DFT results

At the MACE-MPA-0 (machine-learned potential) level, UPb₂TeO₈ in P2₁/c shows an atomic volume of 15.6 A^3/atom. Experimentally, it has a volume of 14.77 Å³/atom (296 K, diffraction). At the r2SCAN level, Pb2Cl5F in I4mm (remark: doubtful: the cell and its end members may not have kept one structure) shows a ΔH_mix relative to PbF₃ (Fm3̄m) and PbCl₃ (Fm3̄m) of -11.07 meV per atom.